Bi$_2$GeSe$_4$ [R-3m], at 0.5 GPa; r2SCAN+rVV10; volume per atom: 26.7 Å³ per atom
GeMgN$_2$ [I-42d], at 9 GPa; r²SCAN; lowest q = 0 optical phonon frequency ν$_{opt}$ (minus sign if imaginary): 262.0 cm⁻¹; directionally averaged lattice thermal conductivity κ$_L$ at 300 K: 76.74 W/m·K; lattice thermal conductivity perpendicular to the c axis at 300 K: 74.81 W/m·K; lattice thermal conductivity parallel to c (300 K): 80.60 W/m·K; directionally averaged lattice thermal conductivity at 300 K without isotope scattering: 86.94 W/m·K
Cl$_6$Na$_2$PbSr [R3]; LDA (remark: doubtful); hole effective mass m$_h$* harmonically averaged over directions: 2.956 mₑ
BeHg3SeTe3 [R3m]; PET-OMat-S (machine-learned potential); incompressibility: 39 GPa
Ag$_2$AsBa$_2$Bi [P-6m2]; PBEsol; E$_{form}$: -0.71 eV atom⁻¹
ordered Al$_{0.25}$In$_{0.75}$O [Amm2]; r²SCAN; volume per atom: 16.7 Å³ per atom
β-NOTa [P2$_1$/c]; HSE06; calculated smallest direct gap: 3.380 eV; vs measured: smallest direct gap = 2.67 eV (powder, optical)
La$_2$MgO$_6$Sn [R-3]; PBEsol; lowest q = 0 optical phonon frequency ν$_{opt}$ (minus sign if imaginary): -51.26 cm⁻¹; mean high-frequency relative permittivity: 4.637; directionally averaged long-wavelength refractive index: 2.153; refractive index difference n$_e$ − n$_o$: -0.081
Ga$_3$InP$_3$Sb [P3m1], (11-20) biaxial strain, ε = -1.6%; optPBE-vdW; calculated E$_{gap}$: 0.00 eV
B-O$_5$Ta$_2$; PBEsol; calculated E$_{gap}$: 3.16 eV; vs measured: O5Ta2 (phase not stated): band gap = 4.0 eV
RuNi2Cu [P-6m2], -1.5% uniaxial strain along [1-100]; HSE06; calculated E$_{gap}$: 0.00 eV
Ca [Im-3m]; r²SCAN; DOS near E$_F$ (about ±0.2 eV): 1.467 states/eV per atom; avg. Fermi velocity v$_F$: 4.166 10⁵ m/s; energy relative to the face-centred cubic (fcc) structure: 12.76 meV per atom
HfZr2TiO8 [I-42m], +2% biaxial strain in the (001) plane; HSE06; volume per atom: 11.3 Å³ per atom
L12 FePd$_3$; HSE12; volume per atom: 14.5 Å³ per atom
PtS [P42/mmc], at 9 GPa; r²SCAN; volume per atom: 17.6 Å³ per atom; vs measured: PtS (P42/mmc) at ambient pressure: volume = 18.36 Å³/atom (diffraction)
Al$_2$As$_4$Ca$_3$ [C2/c], (010) biaxial strain, ε = -2.4%; HSE06; calculated E$_{gap}$: 1.60 eV